Task: estimate the BLYP result for LiMgPtBi (space group F4̄3m).
Answer: bulk elastic modulus 68 GPa

Task: estimate the DFT (r2SCAN) result for MgCdScN (space group R3m).
Answer: mean atomic volume 17.3 A^3/atom

Task: estimate the hybrid DFT (HSE06) result for AgVO₃ (space group R3̄).
Answer: ΔH_f -1.72 eV atom⁻¹

Task: estimate the AM05 result for BaHfAsPO₈ (space group Cm) ((100) biaxial strain, ε = +2.4%).
Answer: calculated E_g (direct) 4.376 eV

Q: What does BEEF-vdW give for Pt₂PdNi₄ (space group C2/m) (ferromagnetic) (remark: doubtful: it includes the strain energy of another functional's geometry)?
A: The ΔH_f is 0.01 eV atom⁻¹.

Q: What does HSE06+D3 give for CF₂OS (space group P2₁/c) ((010) biaxial strain, ε = -1.5%)?
A: The mean atomic volume is 16.0 A^3/atom.

Q: What does MACE-MPA-0 (machine-learned potential) give for TmInTe₂ (space group R3̄m) (remark: without LO-TO splitting)?
A: The highest phonon wavenumber at q = 0 (without LO–TO splitting) is 137 1/cm.

Task: estimate the DFT (PBEsol) result for BaAg₂Ge₃ (space group P6/mmm).
Answer: density of states within about 0.2 eV of the Fermi energy 0.436 states/eV per atom

Task: estimate the DFT (PBEsol) result for Ni5TlP (space group P4/mmm).
Answer: bulk elastic modulus 189 GPa

Q: What does DFT (r2SCAN) give for YbNiIn2 (space group Cmcm) (-1% uniaxial strain along [010])?
A: The a is 4.294 angstrom, the b-axis lattice constant is 10.18 angstrom, the c lattice constant is 7.548 angstrom, the density ρ is 9.286 g/cm^3, the ⟨d_NN⟩ is 2.707 angstrom and the shortest bond length from In to its first coordination sphere is 2.655 angstrom.
In experiments on YbNiIn2 (Cmcm), a = 4.307, b = 10.33, c = 7.581 Å (diffraction, on the paper's own axes).

Task: estimate the SCAN result for NbZrB₂ (space group Amm2) (remark: doubtful: it includes the strain energy of another functional's geometry).
Answer: ΔH_f -0.74 eV atom⁻¹

Q: What does MACE-MPA-0 (machine-learned potential) give for MnAuCoGe (space group F4̄3m) (remark: without LO-TO splitting)?
A: The highest phonon wavenumber at q = 0 (without LO–TO splitting) is 181 1/cm.